{"compound": "Mn8Ge", "space_group": "I4/mmm", "method": "DFT (r2SCAN)", "cell parameter a [Å]": 7.450, "c [Å]": 3.512, "mass density [g/cc]": 8.725, "average nearest-neighbor distance [Å]": 2.357}
{"compound": "Co1 Fe1 Mn1 Pt1", "space_group": "Imm2, orthorhombic", "method": "DFT-LDA", "density of states N(E) averaged over approximately EF ± 0.4 eV [states/eV per atom]": 1.466, "maximum local spin moment [Bohr magnetons]": 2.090}
{"compound": "Mg2 N4 Si1 Sn1", "space_group": "I-4, tetragonal", "method": "DFT (r2SCAN)", "average electron effective mass [m_0]": 0.27}
{"compound": "Cs4 O4 Rh1", "space_group": "C2/m, monoclinic", "method": "MACE-MPA-0 (machine-learned potential)", "volume per atom [Å^3/atom]": 25.9}
{"compound": "B2 C1 S1", "space_group": "I-42d, tetragonal", "method": "RPA@r2SCAN", "ΔHf [eV atom⁻¹]": -0.33}
{"compound": "Co1 Cu1 Sb1", "space_group": "F-43m, cubic", "method": "DFT (PBEsol)", "volume per atom [Å^3/atom]": 16.4}
{"compound": "Br1 Cl5 Cs2 Ge1", "space_group": "I4mm, tetragonal", "method": "PET-OMAD-S (machine-learned potential)", "elastic stiffness coefficient c44 [GPa]": 8.15, "polycrystalline Poisson's ratio ν (Hill average)": 0.256, "longitudinal wave speed cL in a polycrystal [km/s]": 2.375, "shear sound speed (polycrystalline) [km/s]": 1.360, "Debye temperature (elastic) [K]": 144.4}
{"compound": "Ca3 Cr1 O6", "space_group": "R3, rhombohedral", "method": "DFT (r2SCAN)", "mass density [g/cc]": 3.546, "average nearest-neighbor distance [Å]": 1.969, "cell parameter a [Å]": 5.629, "c [Å]": 13.73, "mean first-shell distance at the Ca site [Å]": 2.361}
{"compound": "Cd1 I4 Ta1", "space_group": "C2/m, monoclinic", "method": "vdW-DF-C09", "remark": "doubtful: a missing or small moment may come from starting with too little spin, or none", "density of states N(E) averaged over approximately EF ± 0.2 eV [states/eV per atom]": 0.595}
{"compound": "Fe1 Mn4 N2 Si2 V1", "space_group": "I422, tetragonal", "method": "PBEsol+DMFT", "long-time d-shell moment in the paramagnet (maximum over sites) [Bohr magnetons]": 1.043, "largest instantaneous d-electron local moment [Bohr magnetons]": 2.193, "quasiparticle mass enhancement": 2.217}
{"compound": "Au4Ag2Cd3", "space_group": "C2/m", "method": "DFT (r2SCAN)", "ΔHf [eV atom⁻¹]": -0.13}
{"compound": "As2 B2 Ga1 Sb1", "space_group": "Imm2, orthorhombic", "system": "ε_biax = +0.5% in the (100) plane", "method": "DFT (r2SCAN)", "cell parameter a [Å]": 3.625, "unit-cell parameter b [Å]": 11.26, "c [Å]": 5.287, "mass density [g/cc]": 5.587, "average nearest-neighbor distance [Å]": 2.187, "min. B–1NN distance [Å]": 2.093}
{"compound": "Ba1 O5 Sr1 Y2", "space_group": "P-1, triclinic", "system": "ε_biax = -0.75% in the (001) plane", "method": "DFT (PBEsol)", "strain-induced change in total energy [meV per atom]": 0.970, "average of the two in-plane principal stresses (tension taken as positive) [GPa]": -1.192}
{"compound": "Mn3Fe2Pd", "space_group": "P3m1", "system": "on the lattice of Mn3Fe2Ni", "method": "DFT (PBEsol)", "shear sound speed (polycrystalline) [km/s]": 4.050, "Debye temperature (elastic) [K]": 619.2}
{"compound": "S1 Si1", "space_group": "Cmc2_1, orthorhombic", "system": "uniaxially strained by +1.5% along [100]", "method": "HSE06+D3(BJ)", "volume per atom [Å^3/atom]": 21.5}
{"compound": "Al1 C2 Si1 W2", "space_group": "P6_3/mmc, hexagonal", "method": "hybrid DFT (HSE06)", "computed energy gap [eV]": 0.00}
{"compound": "Ca1 Pb1 Sn1 Sr1 Te4", "space_group": "P2/m, monoclinic", "system": "uniaxially strained by +2% along [010]", "method": "MVS", "computed direct band gap [eV]": 1.846}
{"compound": "Ag2 Au3 Co3", "space_group": "Pm, monoclinic", "system": "with the lattice vectors of Co3Au3In2", "method": "DFT (r2SCAN)", "magnetic moment [μB/atom]": 0.00}
{"compound": "Co3 Ni2 Pd1", "space_group": "Amm2, orthorhombic", "method": "PET-OMat-S (machine-learned potential)", "modulus of rigidity (Hill average) [GPa]": 78.89, "modulus of elasticity (Hill average) [GPa]": 205.1, "polycrystalline Poisson's ratio ν (Hill average)": 0.300, "longitudinal wave speed cL in a polycrystal [km/s]": 5.390, "shear sound speed (polycrystalline) [km/s]": 2.881, "Debye temperature (elastic) [K]": 422.4}
{"compound": "Au1 Cl1 S2", "space_group": "C222_1, orthorhombic", "system": "uniaxially strained by -0.5% along [100]", "method": "PET-OMAD-S+D3(BJ) (machine-learned potential)", "remark": "doubtful: it relaxed to a cell whose proportions differ from the given one's by over 8%", "volume per atom [Å^3/atom]": 22.3}
{"compound": "C20H17ClN2O4", "space_group": "P1, triclinic", "system": "under an applied pressure of 4.5 GPa", "measured": "C20H17ClN2O4 (P1) at ambient pressure: volume 10.29 Å³/atom (296 K, diffraction)", "method": "rVV10", "volume per atom [Å^3/atom]": 8.2}
{"compound": "Mo1 Nb2 O8", "space_group": "Cmm2, orthorhombic", "system": "under an applied pressure of 7.5 GPa", "method": "DFT (r2SCAN)", "remark": "doubtful: the result may have an error that comes from the set-up or the analysis", "reciprocal of the direction-averaged inverse hole effective mass [m_0]": 2.386}
{"compound": "C4 S6", "space_group": "P2_1/c, monoclinic", "method": "MGGAC", "computed energy gap [eV]": 2.00}
{"compound": "O4 Se1 Te1", "space_group": "Pmm2, orthorhombic", "measured": "O4 Se1 Te1 (P1): volume 15.14 Å³/atom (diffraction)", "method": "MACE-MPA-0+D3(BJ) (machine-learned potential)", "volume per atom [Å^3/atom]": 15.9}
{"compound": "Cd1 Hg3 S2 Te2", "space_group": "R3m, rhombohedral", "system": "uniaxially strained by -2% along [1-100]", "method": "MS-PBEl", "strain-induced change in total energy [meV per atom]": 1.464, "uniaxial stress σ (positive in tension) [GPa]": -0.759}
{"compound": "MgSiO3 ilmenite", "system": "ε_biax = -1.5% in the (11-20) plane", "measured": "unstrained MgSiO3 (R-3): volume 8.75 Å³/atom (diffraction)", "method": "PET-OMAD-S+D3(BJ) (machine-learned potential)", "volume per atom [Å^3/atom]": 8.5}
{"compound": "Ba1 Mg1 Sr2 Te4", "space_group": "Imma, orthorhombic", "method": "BLYP", "remark": "doubtful: it includes the strain energy of another functional's geometry", "energy relative to the P2/m ordering with 46% unlike pairs [meV per atom]": 0.07}
{"compound": "Al1 As5 B2 Ga2", "space_group": "Imm2, orthorhombic", "method": "DFT (r2SCAN)", "average electron effective mass [m_0]": 0.35}
{"compound": "Cu1 Ge2 S1 Se2", "space_group": "P3m1, trigonal", "method": "DFT (PBEsol)", "volume per atom [Å^3/atom]": 18.4}
{"compound": "Cr1 Nb1 Pt6", "space_group": "P-6m2, hexagonal", "method": "DFT (PBEsol)", "Debye temperature (elastic) [K]": 307.4}
{"compound": "Se1 Ti1", "space_group": "P6_3/mmc, hexagonal", "system": "with the lattice vectors of TiPo", "method": "hybrid DFT (HSE06)", "frequency of the lowest Γ-point optical mode (negative values denote imaginary frequencies) [cm^-1]": 57.17}
{"compound": "Co3 Ge3 Pd1 Si1", "space_group": "Cm, monoclinic", "system": "-2.4% (100) biaxial strain, out-of-plane dimension fixed", "method": "hybrid DFT (HSE06)", "density of states N(E) averaged over approximately EF ± 0.2 eV [states/eV per atom]": 0.245, "strain-induced change in total energy [meV per atom]": 19.53, "average of the two in-plane principal stresses (tension taken as positive) [GPa]": -10.53}